DFT results

r²SCAN predicts that Ba4Mg3CoF16 (Cm, no. 8) has a magnetization M of 0.12 μB/atom. LDA predicts that FePt2Ni9 (P4/mmm, no. 123) has a magnetization M of 0.79 μB/atom. rev-vdW-DF2 gives CoAgNi (P3m1) (-2.25% uniaxial strain along [0001], other dimensions held) (remark: doubtful) a magnetization M of 0.00 μB/atom. GGA-PBEsol predicts that CoFe (Pm-3m, no. 221) has a magnetization M of 2.20 μB/atom. As measured, CoFe (Pm-3m) has a saturation moment per atom of 2.42 μB (magnetization). GGA-PBEsol predicts that CoAg2Cu (Pmm2) (+3% biaxial strain in the (001) plane, other dimensions held) has a magnetization M of 0.41 μB/atom. GGA-PBEsol predicts that MnFe3 (R-3m, no. 166) ((11-20) biaxial strain, ε = -0.5%) has a magnetization M of 1.76 μB/atom. GGA-PBEsol gives CeCu2Ge2 (I4/mmm, no. 139) a magnetization M of 0.08 μB/atom. PBE+U predicts that BaNi2B2O6 (I4/mcm, no. 140) has a magnetization M of 0.00 μB/atom.